Computed values

Crystal	Space group	experiment	Method	Remark	Calculated energy gap [eV]
KAu(IO3)4	P-1	-	r2SCAN	-	2.1
potassium aluminum molybdate	#164	-	DD-r2SCANH with spin-orbit coupling	-	7.2
spinel Sc$_2$MgTe$_4$	-	-	HSE06	-	1.1
sodium cadmium fluoride (NaCdF$_3$)	#161	-	r2SCAN	-	4.2
LiPaO3	Immm	-	HSE06	-	4.3
lithium metasilicate	#20	-	evGW0	-	9.5
rock salt calcium sulfide	-	band gap = 4.4 eV	evGW0	-	4.8
Ba2SnP2	Pnma	-	HSE06	-	1.1
KH3F4	R-3c	-	HSE06	-	10.1
potassium lead fluoride (KPb$_2$F$_5$)	#44	-	HSE06	-	5.1
lithium copper vanadium selenide (LiCu$_2$VSe$_4$)	#111	-	DD-r2SCANH with spin-orbit coupling	-	1.9
Li3SbSe4	P-43m	-	HSE06	-	2.7
body-centered tetragonal zinc oxide	-	ZnO (phase not stated): band gap = 3.37 eV (direct, bulk, approximate)	HSE06	-	2.6
tin selenohypodiphosphate	#7	band gap = 2.0 eV (77 K)	HSE06	-	2.0
calcium hydride bromide	#129	-	HSE06	-	5.2
palladium silver telluride (Pd$_5$AgTe$_2$)	#139	-	r2SCAN+rVV10	-	0.0
BiBaO$_2$I	#63	-	DD-r2SCANH with spin-orbit coupling	-	4.6
thallium rhenium selenide (Tl$_2$Re$_3$Se$_6$)	#15	-	HSE06	-	1.6
ScNi3Ru3P4	P-6m2	-	r2SCAN	-	0.0
AlCuTeSe	#24	-	HSE06+D3	-	1.9
ottemannite tin sesquisulfide	-	band gap = 1.1 eV	HSE06+D3	-	1.0
barium strontium platinum phosphide (Ba$_6$Sr$_2$Pt$_3$P$_3$)	#146	-	r2SCAN	-	0.0
mercury cadmium fluoride (HgCd$_2$F$_6$)	#139	-	HSE06	-	4.1
mercuric sulfate	#31	band gap = 4.13 eV (298 K, UV-Vis-NIR transmittance)	HSE06	-	3.2
AlHO	#139	-	HSE06	-	6.0
beta-VO(PO4)	Pnma	-	DD-r2SCANH	-	4.2
TbNi2As2	P4/nmm	-	r2SCAN	4f levels left out	0.0
gold niobium telluride (Au$_3$NbTe$_4$)	#215	-	HSE06	-	1.6
Dy2MoSiO8	I-4m2	-	HSE06	4f levels left out	3.2
lithium strontium copper oxide (LiSr$_2$CuO$_4$)	#139	-	HSE06	-	2.0
ThO$_4$Te	#14	-	HSE06	-	5.2
yttrium iridium boride (YIr$_3$B$_2$)	#191	-	r2SCAN+rVV10	-	0.0